First-principles data

NiGaSn (I4/mmm) by DFT-r2SCAN -> formation energy -0.20 eV per atom
La<sub>3</sub>Ru<sub>2</sub>Sn<sub>3</sub> (C2/m), (001) surface by DFT-r2SCAN -> surface energy 0.82 J/m²
BaAg<sub>2</sub>O<sub>2</sub> (I4<sub>1</sub>/amd) by DFT-HSE06 -> calculated band gap 3.06 eV
CdBeSe<sub>2</sub> (I-42d) by DFT-HSE06 -> calculated least direct gap 2.81 eV, calculated band gap with spin-orbit coupling 2.69 eV
ScAl<sub>31</sub>Sb<sub>16</sub>P<sub>16</sub> (C2) by HSEsol -> formation energy -0.46 eV per atom
Ta<sub>8</sub>W (I4/mmm) by DFT-PBEsol -> bulk modulus 219 GPa
Cu<sub>2</sub>GaAlTe<sub>4</sub> (C2) by an optimally tuned hybrid (PBE-based, with a spin-orbit correction) -> calculated excess of the least direct gap over the band gap, by the optimally tuned hybrid 0.00 eV
Ti3Pd (Pm-3n), (211) surface by RPBE -> adsorption energy of H by RPBE -0.98 eV
SrGa4O7 (C2/c), (111) surface by r2SCAN+rVV10 -> surface energy 1.16 J/m²
Pt<sub>2</sub>InSn<sub>2</sub> (P6<sub>3</sub>/mmc), (10-10) surface by DFT-r2SCAN -> surface energy 0.86 J/m²
monoclinic ZnWO<sub>4</sub> by Slack's formula on r2SCAN's elastic constants -> lattice thermal conductivity at 300 K by Slack's formula 3.2 W/(m K) [measured: thermal conductivity = 3.17 W/(m K) (along b, 300 K, steady-state longitudinal heat flow)]
PtTe (R-3m) by r2SCAN+rVV10 (remark: with most of the surface rearranged) -> elongation of the equilibrium shape 1, flatness of the equilibrium shape 2.82, share of the equilibrium shape on its main form of face 49 %, mean surface energy of the equilibrium shape 0.62 J/m², formation energy of a 5 nm particle -0.231 eV per atom, sphericity of the equilibrium shape 0.78
CaLu<sub>2</sub>ZrN<sub>4</sub> (Cmmm) by r2SCANh -> net magnetic moment 0.00 μB per atom
ZrS3 (P21/m) by r2SCAN+rVV10 -> volume 20.9 Å³ per atom
LiNbO3-type ZnSnO<sub>3</sub> (R3c), (01-12) surface by r2SCAN+rVV10 (remark: may be polar) -> surface energy 1.81 J/m²
Cs2WO4 (Pnma) by DFT-r2SCAN -> shear modulus 6 GPa, Young's modulus 16 GPa
Zr<sub>2</sub>Zn<sub>3</sub>Ga (R-3m) by DFT-r2SCAN -> density 7.45 g/cm³, energy above competing phases 14 meV/atom, cohesive energy 3.56 eV/atom, states at Fermi level 0.36 per eV per atom
Rb<sub>3</sub>TaSe<sub>4</sub> (Pnma) by derived from HSE06, and from the study of self-trapping (r2SCAN+rVV10, with the carrier's self-interaction removed) -> calculated band gap less the depth of the self-trapped hole's level 2.75 eV
δ-AuSn, (11-22) surface by DFT-r2SCAN -> work function 4.43 eV
Y4C5 (Pbam) by r2SCAN+rVV10 -> formation energy -0.49 eV per atom
Ag<sub>8</sub>Ga<sub>7</sub>CrO<sub>16</sub> (R-3m), (01-12) surface by DFT-r2SCAN -> surface energy 0.85 J/m²
CuMg<sub>2</sub>InSe<sub>4</sub> (I-42m) by DFT-HSE06 -> volume 25.7 Å³ per atom
Pr<sub>5</sub>Ni<sub>19</sub> (R-3m) by DFT-r2SCAN (remark: 4f levels left out) -> calculated band gap 0.00 eV
TiW<sub>7</sub> (Im-3m) by DFT-r2SCAN -> bulk modulus 294 GPa